## CaAuAg3 [No. 107]
DFT-PBEsol results
remark: without LO-TO splitting
maximum zone-center phonon frequency (no LO-TO splitting): 177 cm^-1

## Pb2Ge3C [No. 44]
DFT-r2SCAN results
remark: without LO-TO splitting
maximum zone-center phonon frequency (no LO-TO splitting): 608 cm^-1

## Na2HgSiS2Se2 [No. 42]
DFT-PBEsol results
remark: without LO-TO splitting
maximum zone-center phonon frequency (no LO-TO splitting): 489 cm^-1

## Mg2YCo2 [No. 139]
DFT-HSE06 results
remark: without LO-TO splitting
maximum zone-center phonon frequency (no LO-TO splitting): 316 cm^-1

## Pb3CdTe4 [No. 47], +2% (001) biaxial strain, out-of-plane dimension fixed
DFT-PBEsol results
remark: without LO-TO splitting
maximum zone-center phonon frequency (no LO-TO splitting): 110 cm^-1

## α-SnS [Pnma]
DFT-HSE06 results
remark: without LO-TO splitting
maximum zone-center phonon frequency (no LO-TO splitting): 299 cm^-1

## Zr2PtPdGe2 [No. 187]
PET-OMAD-S (machine-learned potential) results
remark: without LO-TO splitting
maximum zone-center phonon frequency (no LO-TO splitting): 238 cm^-1

## PbZnS2 [No. 31], external pressure of 4 GPa
r2SCAN+rVV10 results
remark: without LO-TO splitting
maximum zone-center phonon frequency (no LO-TO splitting): 362 cm^-1

## SrIrRhS6 [No. 149]
DFT-HSE06 results
remark: without LO-TO splitting
maximum zone-center phonon frequency (no LO-TO splitting): 359 cm^-1

## MgHg3S3Te [Pmn21], on the lattice of CdHg3S3Te
DFT-PBEsol results
remark: without LO-TO splitting
maximum zone-center phonon frequency (no LO-TO splitting): 322 cm^-1

## InGaZnO4 [R3m], -3% uniaxial strain along [11-20]
DFT-r2SCAN results
remark: without LO-TO splitting
maximum zone-center phonon frequency (no LO-TO splitting): 649 cm^-1

## BaScLiSSe2 [No. 63]
DFT-PBEsol results
remark: without LO-TO splitting
maximum zone-center phonon frequency (no LO-TO splitting): 450 cm^-1

## CaMg2NBi [P4/mmm]
DFT-PBEsol results
remark: without LO-TO splitting
maximum zone-center phonon frequency (no LO-TO splitting): 373 cm^-1

## Ca2SnTe3 [No. 71], uniaxially strained by +2% along [010]
DFT-PBEsol results
remark: without LO-TO splitting
maximum zone-center phonon frequency (no LO-TO splitting): 182 cm^-1

## In3PSb2 [No. 44]
DFT-r2SCAN results
remark: without LO-TO splitting
maximum zone-center phonon frequency (no LO-TO splitting): 303 cm^-1

## BaRaCaSeO6 [No. 216], with the lattice vectors of BaRaCaTeO6
PBEsol+D3(BJ) results
remark: without LO-TO splitting
maximum zone-center phonon frequency (no LO-TO splitting): 648 cm^-1

## cadmium sulphide [No. 160], +2.25% biaxial strain parallel to (0001)
DFT-HSE06 results
remark: without LO-TO splitting
maximum zone-center phonon frequency (no LO-TO splitting): 288 cm^-1
experiment: CdS (F-43m): highest zone-centre phonon 246 cm⁻¹ (film, 4.1 nm, 100 K, in situ resonant Raman)

## RbCsAu4P2 [I-4m2]
DFT-PBEsol results
remark: without LO-TO splitting
maximum zone-center phonon frequency (no LO-TO splitting): 459 cm^-1

## NiAs-type PtSn [No. 194], -0.75% biaxial strain parallel to (0001)
SG4 results
remark: without LO-TO splitting
maximum zone-center phonon frequency (no LO-TO splitting): 192 cm^-1

## SrAl2Ge2O8 [P-3]
DFT-PBEsol results
remark: without LO-TO splitting
maximum zone-center phonon frequency (no LO-TO splitting): 1054 cm^-1

## In4C3 [R-3m]
DFT (LDA) results
remark: without LO-TO splitting
maximum zone-center phonon frequency (no LO-TO splitting): 556 cm^-1

## MgHg2ZnSe4 [R3m]
DFT-PBEsol results
remark: without LO-TO splitting
maximum zone-center phonon frequency (no LO-TO splitting): 289 cm^-1

## antiperovskite Ca3SnO [Pm-3m], +1.5% biaxial strain in the (111) plane, other dimensions held
DFT-PBEsol results
remark: without LO-TO splitting
maximum zone-center phonon frequency (no LO-TO splitting): 280 cm^-1

## In4AlN5 [R3m]
DFT-r2SCAN results
remark: without LO-TO splitting
maximum zone-center phonon frequency (no LO-TO splitting): 761 cm^-1